Calculations on B₂AsSb in P4̄m2, #115 (under biaxial strain of +2% in the (001) plane) with WC yield a lowest optical phonon at the zone centre (negative if imaginary) of 152.1 cm⁻¹.
Calculations on Al₂ScYN₄ in Pmm2, #25 (under biaxial strain of -0.75% in the (100) plane) with PBE0 yield a calculated band gap of 2.60 eV.
With PBE+D3(BJ), we obtain for In4P3Cl3 in P-1 a lattice constant a of 4.147 Å, a lattice constant b of 6.803 Å, a lattice constant c of 8.720 Å, a density of 4.457 g/cm³, a mean distance to the nearest neighbour of 2.545 Å and a shortest distance from Cl to its first shell of neighbours of 2.619 Å.
Calculations on a sheet of In4S3Te3 with PBE yield a work function of 5.31 eV.
With r²SCAN, we obtain for Ta2MoC3 in C2/m (+1.5% uniaxial strain along [001]) a density of states within about 0.4 eV of the Fermi level of 0.388 states/eV per atom, an energy relative to the unstrained cell of 3.520 meV/atom and a uniaxial stress, positive in tension of 6.999 GPa.
Calculations on NbCu₄Li₃O₈ in C2/m, #12 (under uniaxial strain of +1.2% in the [001] direction) with PBEsol yield a longest distance from O to its first shell of neighbours of 2.205 Å and a mean transverse strain of -0.356 %.
With PBEsol, we obtain for GeSi₂O₆ in C222, #21 (under uniaxial strain of +1% in the [100] direction) an energy relative to the unstrained cell of 0.519 meV/atom and a uniaxial stress, positive in tension of 1.189 GPa.
With PET-OMat-S+D3(BJ) (machine-learned potential), we obtain for Al₅PAs₄ in Cm, #8 (remark: without LO-TO splitting) a highest zone-center phonon frequency of 423 cm-1.
Calculations on TiZrBa₂O₆ in P4/mmm, #123 (under biaxial strain of +2% in the (110) plane) with PBE yield a volume of 14.6 Å³/atom.
Calculations on HfZrCrN3 in P3m1 with HSE06 yield a net magnetic moment of 0.00 μB/atom.
Calculations on AlGa₃O₆ in R3, #146 (under biaxial strain of +2% in the (0001) plane) with MACE-MPA-0 (machine-learned potential) yield a volume of 9.9 Å³/atom.
Calculations on Zr₃Ge₃N₈ in C2, #5 (under biaxial strain of +0.5% in the (100) plane) with PBEsol yield a volume of 12.6 Å³/atom.
With PET-OMAD-S (machine-learned potential), we obtain for TaScB₄ in Pmmm, #47 (under biaxial strain of -0.5% in the (001) plane) an energy relative to the unstrained cell of 0.788 meV/atom and a mean in-plane stress, positive in tension of -2.770 GPa.
Calculations on K₂Te₃ in Pnma, #62 with PBEsol yield a formation energy of -0.68 eV/atom.
Calculations on zincblende SnGe with optB88-vdW (remark: doubtful) yield a density of states within about 0.2 eV of the Fermi level of 0.057 states/eV per atom.
Calculations on MoWTe₄ in P6̄m2, #187 with rev-vdW-DF2 yield a calculated band gap of 0.78 eV.
With PBE+D3(BJ), we obtain for RbI in Fm3̄m, #225 (same cell size and shape as KI) a hole mass (harmonic mean over directions) of 0.904 m_e.
With r2SCAN+rVV10, we obtain for beta-Y₂Si₂O₇ a volume of 12.9 Å³/atom. As measured, it has a volume of 12.91 Å³/atom (100 K, diffraction).
Calculations on perovskite CdCsF₃ ((001)-plane biaxial strain: -2.4%, cell clamped out of plane) with PBEsol yield a calculated smallest direct gap of 4.702 eV.
Calculations on NiCoSi₄ in R3̄m, #166 (under biaxial strain of +1% in the (0001) plane) with GFN1-xTB (tight binding) yield a volume of 14.3 Å³/atom.
Calculations on tetragonal Mn2Sb in P4/nmm (-1.6% biaxial strain in the (001) plane) with PBE yield a strain normal to the (001) plane of 0.975 %.
Calculations on Bi₂Ag in P2₁/m, #11 with MACE-MPA-0 (machine-learned potential) yield a bulk modulus of 46 GPa.
Calculations on η-Sn₄Au in Ccce, #68 (under biaxial strain of -0.5% in the (001) plane) with revTPSS yield a density of states within about 0.2 eV of the Fermi level of 0.443 states/eV per atom, an energy relative to the unstrained cell of 0.391 meV/atom and a mean in-plane stress, positive in tension of -0.525 GPa.
With PBE+D3(BJ), we obtain for CuCa₂SbO₄ in P4/mmm, #123 (remark: doubtful: it includes the strain energy of another functional's geometry) a formation energy of -1.74 eV/atom.
With PBE, we obtain for Co₄GeSi₃ in R3, #146 ((101̄0)-plane biaxial strain: -3%, cell clamped out of plane) a calculated band gap of 0.00 eV.
With MACE-MPA-0 (machine-learned potential), we obtain for Nb₄HfN₅ in I4/mmm, #139 (under uniaxial strain of +0.75% in the [001] direction) an energy relative to the unstrained cell of 0.667 meV/atom and a uniaxial stress, positive in tension of 2.570 GPa.
With PBE, we obtain for BaAl2HfO6 in P4/mmm a hole mass (harmonic mean over directions) of 2.051 m_e, a shear modulus (Hill average) of 117.9 GPa, a Young's modulus (Hill average) of 291.9 GPa, an elastic constant C11 of 306.3 GPa and an elastic constant C12 of 161.6 GPa.
Calculations on LiInS2 in Pna21 (+2.25% shear strain between [100] and [010]) with MACE-MPA-0 (machine-learned potential) yield a lowest optical phonon at the zone centre (negative if imaginary) of 55.30 cm⁻¹.
With LDA, we obtain for Ge₂BiScS₅ in P3m1, #156 a hole mass (harmonic mean over directions) of 1.477 m_e.
With PBEsol, we obtain for Al₄P₃As in Cm, #8 (remark: doubtful) a mean electron effective mass of 0.31 m_e.
With PET-OMAD-S (machine-learned potential), we obtain for Si in C2/m, #12 a bulk modulus of 81 GPa. Measurements on Si (cubic) find a bulk modulus of 97.6 GPa (single crystal, 298 K, from elastic constants, polynomial fit at zero pressure, picosecond acoustics).
With HSE06, we obtain for Ti₂SrBaO₆ in Pmm2, #25 (at 9 GPa) a calculated smallest direct gap of 3.506 eV. In the lab, Ti2SrBaO6 (alloy, Pm-3m) shows a smallest direct gap of 3.96 eV (film, optical transmittance).